First-principles data

We ran GW (G0W0 from r²SCAN) on rhombohedral cesium hexafluoroarsenate (CsAsF6) (R-3) and found that its calculated band gap is 11.35 eV.
When C14 ZrOs2 is calculated with PBE, the calculated band gap is 0.00 eV. Measurements on it find a band gap of 0 eV (a metal, no gap).
When rock-salt lutetium nitride is calculated with r2SCAN, the calculated band gap is 0.20 eV. Measurements on LuN (Fm-3m) find a band gap of 1.55 eV (rock-salt).
When hexagonal NaAu2Sn (P63/mmc) is calculated with r2SCAN, the calculated band gap is 0.00 eV.
We ran HSE06 on BeAlBO4 (Pc) and found that its calculated band gap is 7.90 eV.
We ran r2SCAN on cubic Tc3Al (Fm-3m) and found that its calculated band gap is 0.00 eV.
When hexagonal NaBC (P63/mmc) is calculated with DD-RSH-CAM, the calculated band gap is 1.87 eV.
When orthorhombic UWC2 (Pnma) is calculated with PBE, the calculated band gap is 0.00 eV.
We ran r2SCAN on orthorhombic CsMgAlF6 (Imma) and found that its calculated band gap is 8.06 eV.
We ran r2SCAN on orthorhombic MoCoB3 (Cmcm) and found that its calculated band gap is 0.00 eV.
We ran HSE06 on Rb2K8O5 (I4/m) and found that its calculated band gap is 3.03 eV.
We ran r2SCAN on monoclinic dinickel silicide (Ni2Si) (C2/m) and found that its calculated band gap is 0.00 eV. Experimentally, Ni2Si (Pnma) has a band gap of 0 eV (metallic, no gap).
We ran HSE06 on rhombohedral copper(I) bromide (CuBr) (R3m) and found that its calculated band gap is 2.07 eV. As measured, CuBr (F-43m) has a band gap of 3.0 eV.
When hexagonal LiSrSb (P63/mmc) is calculated with HSE06, the calculated band gap is 1.38 eV.
When tetragonal Li2VRhAs2 (P-4m2) is calculated with r2SCAN, the calculated band gap is 0.00 eV.
When KIr2Ge2 (P4/mmm) is calculated with r2SCAN, the calculated band gap is 0.00 eV.